Simulation summary

formula  symmetry  case  measured  functional  mean atomic volume [Å³/atom]
HfN3Nb2  P2/m  at 5 GPa  -  r²SCAN  11
cubic barium metaplumbate  -  -  BaPbO3 (C2/m): volume = 15.47 Å³/atom (diffraction)  LDA  16
AsCNb2 MAX phase  -  biaxially strained by -0.75% in the (0001) plane  -  MACE-MPA-0 (machine-learned potential)  15
C2MoZr  P4/mmm  -  -  PET-OMAD-S (machine-learned potential)  11
ordered TaTe1.5Se0.5  P3m1  -  -  PBE+D3(BJ)  24
CaMnFeP2  I-4m2  -  -  PBE  15
ordered Ge0.25Sn0.75O2  P2/m  -  -  optB88-vdW  12
ordered Na0.5Li0.5GeTaO5  C2  at 8 GPa  -  LDA  11
Ca2GaSb  Amm2  -  -  LDA  26
ordered Mg0.6Zn0.4Se  Immm  -  -  PBE+D3(BJ)  20
HfGeO4  I-4m2  -  HfGeO4 (I41/a): volume = 10.34 Å³/atom (diffraction)  SevenNet-l3i5 (machine-learned potential)  13
O5TiW  Amm2  -1.6% axial strain in the [010] direction  -  BLYP  14